First-principles data

We ran r²SCAN on B4CaO7 in Pmn21, No. 31 and found that its theoretical direct band gap is 7.45 eV.
We ran r2SCAN+rVV10 on BrCrTe in P3m1, No. 156 and found that its theoretical direct band gap is 1.59 eV and its theoretical fundamental gap including spin–orbit effects is 0.47 eV.
When C9H6EuN3O7 in P-1, No. 2 is calculated with r2SCAN+rVV10, the theoretical direct band gap is 0.26 eV.
We ran r²SCAN on Ca2O6TaY in P21/c, No. 14 and found that its theoretical direct band gap is 4.68 eV and its theoretical fundamental gap including spin–orbit effects is 4.56 eV.
We ran r²SCAN on Ag3AsO4 in P-43n, No. 218 and found that its theoretical direct band gap is 0.22 eV. As measured, Ag3AsO4 (P-43n) has a band gap of 1.55 eV (powder, diffuse reflectance).
We ran r²SCAN on AgFSrTe in P4/nmm, No. 129 and found that its theoretical direct band gap is 1.86 eV and its theoretical fundamental gap including spin–orbit effects is 1.65 eV.
When AuBr4Cu in C2/c, No. 15 is calculated with r2SCAN+rVV10, the theoretical direct band gap is 0.21 eV and the theoretical fundamental gap including spin–orbit effects is 0.11 eV.
We ran r2SCAN+rVV10 on Br7ScTl4 in C2/m, No. 12 and found that its theoretical direct band gap is 2.58 eV and its theoretical fundamental gap including spin–orbit effects is 2.36 eV.
When Ni2Si(P2O7)2 in C2/c is calculated with r2SCAN+U, the theoretical direct band gap is 4.46 eV.
We ran r²SCAN on As3Ir in Im-3, No. 204 and found that its theoretical direct band gap is 0.39 eV and its theoretical fundamental gap including spin–orbit effects is 0.42 eV.
When As2BaGe2 in P42mc, No. 105 is calculated with r2SCAN+rVV10, the theoretical direct band gap is 0.57 eV.
We ran r²SCAN on CaLa2O4 in Pnma and found that its theoretical direct band gap is 3.73 eV.